Calculated properties

With PBEsol, we obtain for Sc2Co12P7 (scandium cobalt phosphide) in P-6, hexagonal a unit-cell parameter a of 8.821 Å and a c-axis lattice parameter of 3.472 Å. In experiments on it, a = 8.973, c = 3.531 Å (X-ray diffraction).
Calculations on a substitutional Ti impurity at the Te site (Ti(Te)) (site 4 of 5) in Ga7Te10 (gallium telluride) in R32, rhombohedral (sublattice concentration 1/20) with HSE06 yield a unit-cell parameter a of 14.23 Å, a c-axis lattice parameter of 17.82 Å, an avg. dopant–NN distance (3 neighbors) of 2.733 Å and a relative change in volume per atom of -5.914 %.
With r²SCAN, we obtain for a substitutional Sn impurity at the Pd site (Sn(Pd)) in Cu3Au-type PdCu3 (sublattice concentration 1/8) a unit-cell parameter a of 3.689 Å, an avg. dopant–NN distance (12 neighbors) of 2.654 Å and a relative change in volume per atom of 1.357 %.
Calculations on a substitutional Sb impurity at the P site (Sb(P)) (site 3 of 3) in Ca2AgCu3P4 (calcium silver copper phosphide) in P-4m2, tetragonal (25% Sb doping) with r²SCAN yield a unit-cell parameter a of 4.198 Å, a c-axis lattice parameter of 10.26 Å, an avg. dopant–NN distance (5 neighbors) of 2.726 Å and a relative change in volume per atom of 8.791 %.
With PBEsol, we obtain for a substitutional Fe impurity at the Os site (Fe(Os)) in filled skutterudite NdOs4P12 (sublattice concentration 1/8) a unit-cell parameter a of 8.010 Å, an avg. dopant–NN distance (6 neighbors) of 2.247 Å and a relative change in volume per atom of -1.430 %.
With r²SCAN, we obtain for intermetallic Sr3PtSn3 in P-1, triclinic a unit-cell parameter a of 4.825 Å, a lattice parameter b of 6.389 Å and a c-axis lattice parameter of 15.09 Å.
With r²SCAN, we obtain for a substitutional In impurity at the Ni site (In(Ni)) in NiO (nickel oxide) in Fm-3m, cubic (sublattice concentration 1/16) (remark: not the ground state) a unit-cell parameter a of 4.224 Å, an avg. dopant–NN distance (6 neighbors) of 2.156 Å and a relative change in volume per atom of 2.554 %.
With r²SCAN, we obtain for a substitutional Cd impurity at the Ga site (Cd(Ga)) in intermetallic Ag6ZnGa in P4/mmm, tetragonal (sublattice concentration 1/4) a unit-cell parameter a of 4.097 Å, a c-axis lattice parameter of 8.020 Å, an avg. dopant–NN distance (12 neighbors) of 2.918 Å and a relative change in volume per atom of 0.773 %.